Simulation summary

Compound, Space group, System, Method, Remark, Result, experimental value
delta-TaN, Fm-3m, -, rSCAN, doubtful: it includes the strain energy of another functional's geometry, energy relative to the P-62m structure 386.1 meV/atom, -
Sc2TaVO8, I-4, +1.5% biaxial strain in the (001) plane, r2SCAN+rVV10, -, theoretical smallest direct gap 2.823 eV, -
ordered Sc0.75Al0.25N, P4/mmm, -, HSE, -, theoretical band gap 1.08 eV, -
hcp Ni, -, -1.6% biaxial strain in the (11-20) plane, GGA-PBEsol, -, lattice constant a 2.427 Å; lattice constant c 3.950 Å; density 9.522 g/cm³; mean distance to the nearest neighbour 2.425 Å; shortest distance from Ni to its first shell of neighbours 2.425 Å; longest distance from Ni to its first shell of neighbours 2.486 Å, "unstrained Ni (α): density = 8.9 g/cm³ (293 K); unstrained Ni (α, hcp, P63/mmc): a = 2.49 Å"
MgSiN2, P3m1, -, GGA-PBEsol, without LO-TO splitting, highest zone-center phonon 1041 cm⁻¹, "MgSiN2 (wurtzite-derived orthorhombic, Pna21): highest zone-centre phonon = 1026 cm⁻¹ (powder, Raman)"
MnPbSTe, R3m, -, MACE-MPA-0 (machine-learned potential), not the ground state; doubtful: it relaxed to a cell whose proportions differ from the given one's by over 8%, elastic constant C11 38.91 GPa; elastic constant C12 28.42 GPa; elastic constant C13 35.83 GPa; elastic constant C33 57.25 GPa; elastic constant C44 -1.12 GPa, -
MnB2, P6/mmm, +0.8% biaxial strain in the (0001) plane, LDA, -, magnetic moment 0.00 μB per atom, "unstrained MnB2 (AlB2 type, P6/mmm): saturation moment per atom = 0.0833 μB (bulk magnetic measurements)"
MgO, Fm-3m, +1.5% uniaxial strain along [110], rigid-ion Morse (force field), -, volume 9.6 Å³ per atom, unstrained MgO (Fm-3m): volume = 9.33 Å³/atom (diffraction)
SnTiZr2Te8, P2/m, -, PBE+D3(BJ), -, shortest distance from Te to its first shell of neighbours 2.743 Å; longest distance from Te to its first shell of neighbours 3.042 Å, -
HgZn5S6, Pm, -, GGA-PBEsol, -, hole mass (harmonic mean over directions) 0.368 m_e, -
ZrTi3O8, P-4m2, -, r²SCAN, -, electron effective mass 0.72 electron masses, -
HfS2, -, two-dimensional (2D) nanosheet, LAK, -, theoretical smallest direct gap 2.713 eV, -
GaNi2As, Pmn21, -, LDA, -, volume 12.8 Å³ per atom, -
Nb2LiNaO6, R3, +4.5% shear strain between [0001] and [11-20], GGA-PBE, doubtful, hole mass (harmonic mean over directions) 2.485 m_e, -
2H-WSe2, -, -2% biaxial strain in the (0001) plane, PBE+D3(BJ), -, "energy relative to the unstrained cell 12.28 meV/atom; mean in-plane stress, positive in tension -5.056 GPa", -
B2 MgLa, Pm-3m, -1% biaxial strain in the (110) plane, PET-OMAD-S (machine-learned potential), -, volume 29.6 Å³ per atom, unstrained MgLa (Pm-3m): volume = 31.05 Å³/atom (diffraction)